compound	space group	system	theory	remark	result	observed
CuKS	Pnma	substitutional Te impurity at the S site, on 1 of 8 sublattice sites	MS0	-	computed maximum gap around the Fermi energy 2.000 eV; computed energy of the lowest unoccupied state relative to the highest occupied state 2.000 eV	-
Ge2NbSb2Zr	P4mm	neutral Zr-on-Ge antisite, 24 atoms per supercell, pure elements as reference	PET-MAD-S 1.6 (machine-learned potential)	-	formation enthalpy 1.91 eV	-
(11-20) MgPbS3Sn surface	P3m1	slab thickness = 9.9 Å	LDA	doubtful: it includes the strain energy of another functional's geometry	surface energy σ 0.57 J/m²	-
BiCu4Sn3	Pmm2	-	r2SCAN	-	N(E) within ~0.4 eV of E_F 0.357 states/eV per atom	-
(001) Ge6Ta2Ti surface	C222	slab thickness = 13.5 Å	r2SCAN	-	electron work function 4.33 eV	-
(010) HfN4Ti7 surface	Imm2	slab thickness = 6.9 Å	r²SCAN+SOC	-	N(E) within ~0.2 eV of E_F 0.739 states/eV per atom	-
(10-11) AlB2-type chromium diboride surface	P6/mmm	slab thickness = 5.8 Å	r2SCAN	doubtful	electron work function 4.95 eV	CrB2 (P6/mmm): work function = 3.18 eV
MAX-phase GaNTi2	-	substitutional Ni impurity at the Ga site, on 1 of 8 sublattice sites	r²SCAN+rVV10	-	energy of substitution 1.16 eV	-
K2OsBr6	C2/m	(110) surface, 17.6 Å film	mBEEF	-	EA 5.47 eV	-
BiF6Tl	R-3	substitutional Sn impurity at the Bi site, on 1 of 4 sublattice sites	r2SCAN	-	energy of substitution -0.15 eV	-
(001) F3Nb2O2 surface	C2/c	slab thickness = 5.4 Å	PBEsol	-	electron work function 4.67 eV	-
Nb3WMn8	P3m1	Fe substituting for Mn (site 2 of 4), 1 in 24	PBEsol	doubtful: the cells may differ in a second way, such as a distortion that only some of them made, so their differences needn't come from the stated change	energy of substitution -0.08 eV	-
(100) BCaIr surface	C2/m	slab thickness = 10.4 Å	r²SCAN+SOC	-	N(E) within ~0.2 eV of E_F 0.335 states/eV per atom	-
N3Ti2Zr	P-3m1	neutral vacancy on the N sublattice (site 2 of 4), 48 atoms per supercell, pure elements as reference	PET-MAD-S 1.6 (machine-learned potential)	-	formation enthalpy 2.71 eV	-
NbS	P-3m1	Sn substituting for Nb, 1 in 18	PBEsol	-	energy of substitution 3.47 eV	-
C2Cl15NSc10	P1	-	TPSS	-	N(E) within ~0.4 eV of E_F 0.366 states/eV per atom	-
L10 CoPt	-	-	r²SCAN+rVV10	-	N(E) within ~0.4 eV of E_F 0.822 states/eV per atom; spin polarization near E_F -63.97 %; largest single-site spin moment (m_max) 2.160 μB	ordered moment = 1.7 μB (for Co, on a powder)
(100) IrSi3U surface	I4mm	slab thickness = 8.2 Å	PBEsol	-	surface energy σ 1.63 J/m²	-
CNSiTi4	Cmc21	-	PET-OMAD-S (machine-learned potential)	-	mean atomic volume 12.1 Å³/atom	-
AlCrFe2	P4/mmm	neutral Al-on-Cr antisite, 32 atoms per supercell, pure elements as reference	r2SCAN	doubtful: the cells may be in different spin or electronic states, so their differences needn't come from the stated change	formation enthalpy -1.81 eV	-
AsCoCu	P4/nmm	-	r2SCAN	-	lattice parameter along the a axis 3.744 Å; cell parameter along the c axis 5.609 Å	-
Mg2AgGaSe4	I-42m	-	HSE06	-	computed maximum gap around the Fermi energy 2.526 eV; computed energy of the lowest unoccupied state relative to the highest occupied state 2.526 eV	-
CrF6NaRb2	Fm-3m	substitutional Ba impurity at the Rb site, on 1 of 6 sublattice sites	r²SCAN0	-	computed maximum gap around the Fermi energy 3.942 eV; computed energy of the lowest unoccupied state relative to the highest occupied state 0.000 eV; net spin magnetisation per cell 10 μB; largest single-site spin moment (m_max) 2.993 μB	-
Br5ClZr2	Amm2	neutral interstitial Zr, calculated in a cell of 32 atoms	HSE06+D3(BJ)	-	computed energy of the lowest unoccupied state relative to the highest occupied state 0.078 eV	-